Simulation summary

When Nb substituting for Ta in Hf2TaWC3 [R3m] (1 in 4) is calculated with RPBE, the density of states within about 0.4 eV of the Fermi level is 0.459 states/eV per atom. When B12AsP [No. 160] is calculated with r²SCAN+D4 (remark: doubtful), the hole mass (harmonic mean over directions) is 0.593 m_e. When a Ru atom occupying a Co lattice site in CoNiSi4 [No. 166] (1 in 4) is calculated with DFT-PBEsol, the substitution energy is 0.97 eV. We ran DFT-PBE on the (11-20) surface plane of ZrNbBSi [No. 160] (3.4 Å film) and found that its ionization energy is 4.11 eV. We ran DFT-PBEsol on an I atom occupying a S lattice site (site 1 of 2) in Zn5S4Te [No. 119] (25% I) and found that its lattice constant a is 3.973 Å, its lattice constant c is 30.23 Å, its mean distance from the doped site to its 4 nearest neighbours is 2.899 Å and its change in volume per atom is 14.56 %. When AuCuSn2 [No. 149] is calculated with DFT (LDA), the density of states within about 0.4 eV of the Fermi level is 0.356 states/eV per atom. When the (001) surface plane of R-MnO2 (4.6 Å film) is calculated with DFT-PBEsol (remark: not the ground state), the mean distance to the nearest neighbour is 1.821 Å, the distance between the film's outermost nuclei is 4.203 Å and the shortest distance between two atoms is 1.776 Å. We ran HSE06@PBE on the (100) surface of Ge4Si [C2/m] (17.2 Å film, hydrogen-capped) and found that its calculated smallest direct gap is 1.485 eV. In the lab, Si0.2Ge0.8 (hexagonal (lonsdaleite, 2H) random alloy, P63/mmc) shows a band gap of 0.57 eV (nanostructure, 4 K, photoluminescence). We ran RPBE on the (110) surface plane of Si [No. 206] (14.1 Å film, hydrogen-capped) (remark: doubtful: the gap is so narrow that the bands may be crossed or inverted) and found that its calculated smallest direct gap is 0.033 eV. Experimentally, bulk Si (BC8, Ia-3) has a band gap of 0.03 eV (direct). When In substituting for Ga in wurtzite GaN [P63mc] (1 in 18) is calculated with HSE06@PBE, the calculated widest gap near the Fermi level is 2.712 eV and the calculated gap between filled and empty levels is 2.712 eV. Experiment gives undoped GaN (wurtzite, P63mc) a band gap of 3.4 eV (optical). When hcp Re [No. 194] is calculated with DFT-PBE, the density of states within about 0.4 eV of the Fermi level is 0.826 states/eV per atom. We ran DFT-PBE on the (110) surface of CdO [Fm-3m] (8.5 Å film) and found that its surface energy is 1.16 J/m². Experiment gives CdO (Fm-3m) a mean surface energy of 0.5 J/m² (rough surface enthalpy from heat of dissolution of powder, heat of solution calorimetry). We ran DFT-PBE on a neutral vacant Cd site in wurtzite CdS (36-atom cell) (remark: doubtful: the moment doesn't fit the electron count, so bands are partly filled on this k-mesh) and found that its calculated widest gap near the Fermi level is 1.281 eV and its calculated gap between filled and empty levels is 0.000 eV. Experiment gives undoped CdS (P63mc) a band gap of 2.42 eV. We ran DFT-PBEsol on the (001) surface plane of scheelite-type ZrSiO4 (10.5 Å film) and found that its ionization energy is 7.45 eV. We ran DFT-PBEsol on a neutral vacant Y site (site 1 of 4) in GaY2N3 [No. 156] (36-atom cell, from the pure elements) and found that its formation energy is 9.92 eV. We ran DFT-PBEsol on the (11-20) surface of GaBN2 [R3m] (4.3 Å film) and found that its surface energy is 1.45 J/m². We ran SevenNet-0 (machine-learned potential) on CeNi2Ge2 [No. 139] and found that its volume is 16.7 Å³ per atom. We ran DFT-PBE on an As atom occupying a S lattice site (site 1 of 4) in Cd2Zn3S4Se [No. 160] (6.25% As) (remark: doubtful: the moment doesn't fit the electron count, so bands are partly filled on this k-mesh) and found that its calculated widest gap near the Fermi level is 0.631 eV and its calculated gap between filled and empty levels is 0.000 eV. When the (001) surface plane of Ni2Cu3 [No. 71] (19.0 Å film) is calculated with PET-OMat-S (machine-learned potential), the surface energy is 2.42 J/m². We ran PBE+D3(BJ) on an In atom occupying an Al lattice site in layered hexagonal AlN [No. 194] (1 in 16) (remark: doubtful: it includes the strain energy of another functional's geometry) and found that its substitution energy is 4.52 eV. We ran DFT (r2SCAN) on In2Ga3AlAs6 [No. 156] and found that its lattice constant a is 4.098 Å and its lattice constant c is 20.34 Å. When a P atom occupying an O lattice site (site 3 of 8) in HfZrTi2O8 [No. 6] (1 in 16) is calculated with DFT-PBE, the calculated widest gap near the Fermi level is 0.963 eV and the calculated gap between filled and empty levels is 0.963 eV. When an ultrathin sheet of Hf3S5Te is calculated with PBE0@PBE, the ionization energy is 6.65 eV. When MgCePd [No. 189] is calculated with DFT-PBEsol, the lattice constant a is 7.487 Å and the lattice constant c is 4.037 Å. In the lab, it shows a = 7.651, c = 4.103 Å. When the (001) surface plane of B20 CoSi [No. 198] (4.4 Å film) is calculated with DFT-PBEsol, the work function is 4.70 eV. In the lab, CoSi (P213) shows a work function of 4.87 eV (polycrystal). When Sn2Si3Ge11 [No. 6] is calculated with r²SCAN+rVV10, the formation energy is 0.07 eV per atom. We ran rev-vdW-DF2 on an ultrathin sheet of VSeTe [No. 164] (1 layer) and found that its mean distance to the nearest neighbour is 2.564 Å, its height between the outermost atoms is 3.336 Å and its lattice constant a is 3.449 Å. When an ultrathin sheet of In2SeS [No. 164] (1 layer) is calculated with PBE+D3 (remark: doubtful: it includes the strain energy of another functional's geometry), the formation energy is -0.51 eV per atom. We ran PET-OMAD-S (machine-learned potential) on trigonal Ti2C [No. 166] and found that its volume is 12.9 Å³ per atom. We ran DFT-PBE on the (010) surface plane of YIn2Cu3O6 [No. 12] (10.1 Å film) and found that its ionization energy is 4.61 eV. We ran r²SCAN+rVV10 on an ultrathin sheet of Ga4SeS3 [No. 8] (1 layer) (remark: doubtful) and found that its ionization energy is 6.38 eV. We ran DFT (r2SCAN) on the (100) surface plane of RbHg2 [No. 74] (10.6 Å film) (remark: doubtful: it includes the strain energy of another functional's geometry) and found that its surface energy is 0.27 J/m².